Compound; Space group; Case; Method; Remark; Theoretical band gap [eV]; experiment
Cr₃KO₈; C2/m; spins alternating (010) planes; PBE0; -; 3.42; -
Sn₂Cu₂AgPd₃; Pm; -; GGA-PBE; -; 0.00; -
Fe₂OF₃; Cmcm; -; PBE+U; not the ground state; 0.00; -
InSbS₂; P-6m2; -; r²SCAN; -; 0.00; -
ZrSeS; P-3m1; -; r2SCAN+D3(BJ); doubtful: the gap is so narrow that the bands may be crossed or inverted; 0.13; ZrSeS (alloy, P-3m1): band gap = 1.32 eV (optical absorption)
1T-hafnium(IV) selenide; P-3m1; -1.5% uniaxial strain along [11-20], other dimensions held; rev-vdW-DF2; -; 0.32; unstrained HfSe2 (P-3m1): band gap = 1.1 eV
ordered Ge₀.₆₂₅Si₀.₃₇₅; Cm; -; HSE06@PBE; -; 1.03; -
SnHgS2; R3m; on the lattice of PbHgS2; rev-vdW-DF2; -; 0.57; -
MoZrN₂; R-3m; -; optB88-vdW; -; 0.00; -
ordered Sn₀.₅Ge₀.₅S; Pmn2₁; +1.8% shear strain between [001] and [100]; PBEsol0; -; 1.80; -
Mn₂YGe₂C; P4/mmm; no spin; RPBE; -; 0.00; -
elemental antimony; -; sheet; LDA+SOC; doubtful: the gap is so narrow that the bands may be crossed or inverted; 0.07; -